Calculated properties

1. hexagonal CdS, at a pressure of 1 GPa: PBE (remark: without LO-TO splitting) ω<sub>max</sub>(Γ) 289 cm⁻¹; vs experimental value: CdS (F-43m): highest zone-centre phonon = 246 cm⁻¹ (film, 4.1 nm, 100 K, in situ resonant Raman)
2. PbSnC<sub>2</sub> in P-4m2, tetragonal: LDA (remark: without LO-TO splitting) ω<sub>max</sub>(Γ) 594 cm⁻¹
3. NbMoN<sub>2</sub> in P-6m2, hexagonal: MACE-MPA-0 (machine-learned potential) (remark: without LO-TO splitting) ω<sub>max</sub>(Γ) 566 cm⁻¹
4. Al<sub>2</sub>AsSb in R3m, rhombohedral, -1.5% isotropic strain within the (0001) plane: LDA (remark: without LO-TO splitting) ω<sub>max</sub>(Γ) 367 cm⁻¹
5. rock-salt CsCl in Fm-3m, cubic, at a pressure of 1.5 GPa: PBEsol (remark: without LO-TO splitting) ω<sub>max</sub>(Γ) 120 cm⁻¹; vs experimental value: CsCl (Pm-3m): highest zone-centre phonon = 101 cm⁻¹ (film, far-infrared transmission)
6. tetragonal AgI in P4/nmm, tetragonal: PBE+D3 (remark: without LO-TO splitting) ω<sub>max</sub>(Γ) 120 cm⁻¹; vs experimental value: AgI (P63mc): highest zone-centre phonon = 112 cm⁻¹ (nanostructure, Raman scattering)
7. TiTa<sub>2</sub> in Fd-3m, cubic: MACE-MPA-0 (machine-learned potential) (remark: without LO-TO splitting) ω<sub>max</sub>(Γ) 182 cm⁻¹
8. CaPd2As2 in I4/mmm, -1.5% biaxial strain in the (001) plane: PET-OMat-S (machine-learned potential) (remark: without LO-TO splitting) ω<sub>max</sub>(Γ) 219 cm⁻¹
9. CdSiN<sub>2</sub> in R3m, rhombohedral, at a pressure of 8 GPa: MACE-MPA-0 (machine-learned potential) (remark: without LO-TO splitting) ω<sub>max</sub>(Γ) 1028 cm⁻¹
10. Fe<sub>6</sub>AuSn<sub>4</sub> in R-3m, rhombohedral: PET-OMat-S (machine-learned potential) (remark: without LO-TO splitting) ω<sub>max</sub>(Γ) 241 cm⁻¹
11. Zr3Si3N8 in R-3m: PET-MAD-S 1.6 (machine-learned potential) (remark: without LO-TO splitting) ω<sub>max</sub>(Γ) 855 cm⁻¹
12. SnSi<sub>7</sub> in Pmm2, orthorhombic: PBE (remark: without LO-TO splitting) ω<sub>max</sub>(Γ) 488 cm⁻¹
13. fluorite-type Al<sub>2</sub>Cu in Fm-3m, cubic: PBEsol (remark: without LO-TO splitting) ω<sub>max</sub>(Γ) 287 cm⁻¹
14. B20 CoSi in P213: PET-MAD-S 1.6 (machine-learned potential) (remark: without LO-TO splitting) ω<sub>max</sub>(Γ) 440 cm⁻¹; vs experimental value: highest zone-centre phonon = 420 cm⁻¹ (single crystal, infrared reflectivity)
15. γ-Si<sub>3</sub>N<sub>4</sub>: PBE (remark: without LO-TO splitting) ω<sub>max</sub>(Γ) 936 cm⁻¹; vs experimental value: Si3N4 (P63/m): highest zone-centre phonon = 1047 cm⁻¹ (Raman)
16. CsCl-type AlIr: PBE (remark: without LO-TO splitting) ω<sub>max</sub>(Γ) 278 cm⁻¹
17. LiPb in P-6m2, hexagonal: PBEsol (remark: without LO-TO splitting) ω<sub>max</sub>(Γ) 347 cm⁻¹
18. Sn3Ge2C9 in R3m: PET-OMat-S (machine-learned potential) (remark: without LO-TO splitting) ω<sub>max</sub>(Γ) 1201 cm⁻¹
19. Cu<sub>2</sub>NiO<sub>3</sub> in P4<sub>2</sub>/mmc, tetragonal: LDA (remark: without LO-TO splitting) ω<sub>max</sub>(Γ) 636 cm⁻¹
20. hexagonal HfB<sub>2</sub>: PW91 (remark: without LO-TO splitting) ω<sub>max</sub>(Γ) 794 cm⁻¹
21. CuAlO<sub>2</sub> in R3m, rhombohedral: SevenNet-0 (machine-learned potential) (remark: without LO-TO splitting) ω<sub>max</sub>(Γ) 813 cm⁻¹; vs experimental value: CuAlO2 (rhombohedral delafossite, R-3m): highest zone-centre phonon = 767.2 cm⁻¹ (Raman spectroscopy)
22. W2Ru3 in R-3m: PET-OMat-S (machine-learned potential) (remark: without LO-TO splitting) ω<sub>max</sub>(Γ) 182 cm⁻¹
23. Hg3S2Te in I-4m2: PET-OMAD-S (machine-learned potential) (remark: without LO-TO splitting) ω<sub>max</sub>(Γ) 242 cm⁻¹
24. MnFeCoNi in P3m1, trigonal: MACE-MPA-0 (machine-learned potential) (remark: without LO-TO splitting) ω<sub>max</sub>(Γ) 243 cm⁻¹
25. Bi2SeTe2, sheet: LDA (remark: without LO-TO splitting) ω<sub>max</sub>(Γ) 161 cm⁻¹
26. B5N2P2As in Cm: MACE-MPA-0 (machine-learned potential) (remark: without LO-TO splitting) ω<sub>max</sub>(Γ) 710 cm⁻¹
27. Ni<sub>4</sub>TiSnO<sub>8</sub> in F-43m, cubic: PBEsol (remark: not the ground state; without LO-TO splitting) ω<sub>max</sub>(Γ) 673 cm⁻¹
28. In<sub>5</sub>GaN<sub>3</sub>As<sub>3</sub> in Cm, monoclinic: PET-MAD-S 1.6 (machine-learned potential) (remark: without LO-TO splitting) ω<sub>max</sub>(Γ) 510 cm⁻¹
29. LaZnPO in P4/nmm, tetragonal, -0.5% isotropic strain within the (100) plane: PBE (remark: without LO-TO splitting) ω<sub>max</sub>(Γ) 438 cm⁻¹
30. SrPbPBr in Pmm2, orthorhombic, same cell size and shape as BaPbPBr: r2SCAN (remark: without LO-TO splitting) ω<sub>max</sub>(Γ) 268 cm⁻¹
31. SnMoS<sub>4</sub> in Imma, orthorhombic: SevenNet-0 (machine-learned potential) (remark: without LO-TO splitting) ω<sub>max</sub>(Γ) 316 cm⁻¹
32. Cs<sub>4</sub>HfTiCl<sub>12</sub> in R-3m, rhombohedral: PBEsol (remark: without LO-TO splitting) ω<sub>max</sub>(Γ) 363 cm⁻¹